Simulation summary

crystal & symmetry & system & theory & remark & result & measured \\
\hline
PbS2 (lead(IV) sulfide) & P-3m1 & - & G0W0@r²SCAN (with r²SCAN's spin-orbit coupling added) & - & calculated smallest direct gap from G0W0 with spin-orbit coupling 0.88 eV; calculated G0W0+SOC direct–fundamental gap difference 0.08 eV & - \\
B2CS & I-42d & beryllium dopant on a boron site & the study of a defect (r²SCAN, against HSE06's band edges) & - & dopant E_form (mid-gap Fermi level) 1.91 eV & - \\
GeNb2Mo2S8 & Imm2 & - & r²SCAN+rVV10 & - & shear modulus of elasticity 48 GPa; Young's modulus 121 GPa & - \\
Sc3Ta3Os8Sn2 & Pm-3m & (211) face & r²SCAN+rVV10 & - & electron work function 4.28 eV & - \\
As2S3 (arsenic(III) sulfide) & Ia-3 & (111) face & r²SCAN+rVV10 & - & E_surf 0.34 J m⁻² & - \\
Ni4V9O27 & P1 & - & r²SCAN+U & the magnetic order is undecided & maximum on-site magnetic moment 1.67 μB; net magnetization 0.19 T; magnetic energy difference ΔE = E_other − EFM (lowest-energy other order) 0.0 meV per magnetic atom & - \\
AgCuGaBS4 & Pc & - & r²SCAN+rVV10 & - & formation energy from the elements -0.53 eV atom⁻¹ & - \\
KBa5BiZn3Ge5O21 & P21 & - & r²SCAN+U & - & formation energy from the elements -2.26 eV atom⁻¹ & - \\
KNb2O5 & Cmcm & - & DFT (r2SCAN) & - & formation energy from the elements -2.69 eV atom⁻¹ & - \\
Ba4Sc3TcO12 & Cmmm & - & DFT (r2SCAN) & - & net spin moment 0.00 μB/atom & - \\
Nb3Co3CuInSn2 & Imm2 & (031) face, nonmagnetic calculation & DFT (r2SCAN) & may be polar & E_surf 2.03 J m⁻² & - \\
RbSc2B2O2 & P-6m2 & - & DFT (r2SCAN) & - & net spin moment 0.00 μB/atom & - \\
PbO2 & Fm-3m & - & DFT (r2SCAN) & - & volume 12.5 A^3/atom & PbO2 (P42/mnm): volume = 13.88 Å³/atom (diffraction) \\
Ru3Pt & R-3m & nonmagnetic calculation & DFT (r2SCAN) & - & density 14.82 g cm⁻³; cohesive energy per atom 6.13 eV atom⁻¹; DOS at the Fermi level 1.012 per eV per atom & - \\
Pd2AsP2Se & P21212 & - & DFT (r2SCAN) & - & shear modulus of elasticity 46 GPa; Young's modulus 119 GPa & - \\
Pd12Cu6Al & R-3 & - & DFT (r2SCAN) & - & density 10.64 g cm⁻³; energy relative to the most stable decomposition products 33 meV/atom; cohesive energy per atom 4.20 eV atom⁻¹; DOS at the Fermi level 0.63 per eV per atom & - \\
Mg2Zn2(NH2)3F5 & P1 & - & hybrid DFT (HSE06) & - & formation energy from the elements -1.57 eV atom⁻¹ & - \\
Hg2Mo3I8 & P-1 & - & r²SCAN+rVV10 & - & formation energy from the elements -0.37 eV atom⁻¹ & - \\
Li2PdAu & Fm-3m & - & DFT (r2SCAN) & - & density 9.70 g cm⁻³; energy relative to the most stable decomposition products 11 meV/atom; cohesive energy per atom 3.16 eV atom⁻¹; DOS at the Fermi level 0.22 per eV per atom & - \\
Al4SiO8 & C2/m & neutral oxygen vacancy defect, μ_O at the O-rich limit & DFT (r2SCAN) & - & E_f 6.61 eV & - \\
Zn4B6O12Te & I-43m & - & hybrid DFT (HSE06) & - & calculated smallest direct band-gap energy Eg,dir 6.04 eV; calculated Eg (with SOC) 5.89 eV & - \\
BaV(PO4)2 & C2/m & element: O & r²SCAN+U & - & surface oxygen vacancy formation energy 4.22 eV & - \\
Ta19C20 & P4/m & - & DFT (r2SCAN) & - & density 13.83 g cm⁻³; cohesive energy per atom 8.36 eV atom⁻¹; DOS at the Fermi level 0.248 per eV per atom & - \\
Pb2MnO4 & P42/mbc & - & r²SCAN+U & - & net spin moment 0.00 μB/atom & - \\
MgGa2Te2Se2 & C2 & - & hybrid DFT (HSE06) & - & calculated VBM–CBM gap 2.39 eV & - \\
SrAu2O4 & I41/a & - & DFT (r2SCAN) & - & B0 109 GPa & - \\
CsTlZnB2O5 & P-1 & - & DFT (r2SCAN) & - & B0 25 GPa & - \\
CuZr3S6 & P31m & - & DFT (r2SCAN) & - & density 4.17 g cm⁻³; energy relative to the most stable decomposition products 33 meV/atom; cohesive energy per atom 5.46 eV atom⁻¹; DOS at the Fermi level 0.41 per eV per atom & - \\
antiperovskite La3InO & Pm-3m & - & DFT (r2SCAN) & - & volume 26.3 A^3/atom & - \\
BaPtSi & Cmce & - & DFT (r2SCAN) & - & net spin moment 0.00 μB/atom & - \\
VW2CoB3 & Cmcm & - & DFT (r2SCAN) & - & calculated VBM–CBM gap 0.00 eV & - \\
V5GaC2 & Immm & - & DFT (r2SCAN) & - & B0 230 GPa & - \\